crystal	space group	functional	calculated VBM–CBM gap [eV]	measured
InPS4	I222	r2SCAN+D3(BJ)	2.4	InPS4 (I-4): band gap = 3.44 eV